compound, space group, system, experiment, theory, remark, result
hexagonal magnesium boron nitride (Mg3BN3), "P6_3/m, hexagonal", "(0001) surface plane, 6.7 Å film", -, GGA-PBEsol, -, electron affinity (EA) 2.95 eV
tetragonal Sc4ZrZn(110) surface, "P4/mmm, tetragonal", 6.8 Å film, -, GGA-PBEsol, -, density of electronic states g(E) within roughly 0.2 eV on either side of the Fermi level 1.885 states/eV per atom
TiTaWAl, -, "(110) film, about 12 Å thick, with Ga for the outermost Al", -, GGA-PBEsol, -, WF 4.85 eV
triclinic GeSi3C3Sn, "P1, triclinic", "N_C center (site 6 of 6), 1 in 12", -, r²SCAN+SOC, doubtful: it includes the strain energy of another functional's geometry, ΔE_sub -0.42 eV
hexagonal Mo2Ga2C, "P6_3/mmc, hexagonal", -, -, r²SCAN, -, density of electronic states g(E) within roughly 0.4 eV on either side of the Fermi level 0.394 states/eV per atom
trigonal Hf2ZrNbS8, "P3m1, trigonal", "Cl_S center (site 1 of 8), 1 in 32", -, rVV10, -, density of electronic states g(E) within roughly 0.4 eV on either side of the Fermi level 0.323 states/eV per atom
trigonal Fe5Sn(10-10) surface, "P-3m1, trigonal", 7.1 Å film, -, PET-OMat-S (machine-learned potential), -, surface formation energy 1.96 J m⁻²
tetragonal Ga2SiSe(110) surface, "I-42d, tetragonal", 4.0 Å film, -, HSE, -, surface formation energy 0.53 J m⁻²
4Ha-tantalum diselenide, -, "Cl_Se center (site 1 of 4), 1 in 24", -, r²SCAN+D3(BJ), -, cell parameter a 3.439 Å; unit cell dimension c 25.64 Å; mean distance between the dopant and its 3 nearest neighbours 2.557 Å; volume change per atom -0.447 %
cubic AgCuAl6, "Fm-3m, cubic", "Mn_Cu center, 1 in 4", -, WC, doubtful: it includes the strain energy of another functional's geometry, ΔE_sub -0.26 eV
monoclinic Ga2S2Te(010) surface, "Cc, monoclinic", 10.4 Å film, -, DFT-LDA, -, IP 5.43 eV
Ta3V2C5, -, "(100)-oriented slab, about 9 Å thick ({211} on the underlying cubic axes), with W for the outermost Ta", -, v2-sregTM, -, WF 4.57 eV
tetragonal TiIr2Ga, "I4/mmm, tetragonal", -, -, HSE, -, elastic Debye temperature θ_D 408.8 K
ilmenite-type MgGeO3, R-3, -, "MgGeO3 (Pbca): optical gap 5.68 eV (polycrystal, 295 K, diffuse reflectance)", B3LYP, -, calculated largest energy gap near the Fermi level 6.011 eV; calculated electronic gap between occupied and empty levels 6.011 eV
Ta2CrFe2Ru, C2/m, -, -, mBEEF, doubtful, calculated electronic band gap 0.00 eV
monoclinic V2W2B3C, "Cm, monoclinic", -, -, DFT-LDA, doubtful: it includes the strain energy of another functional's geometry, E_f -0.51 eV atom⁻¹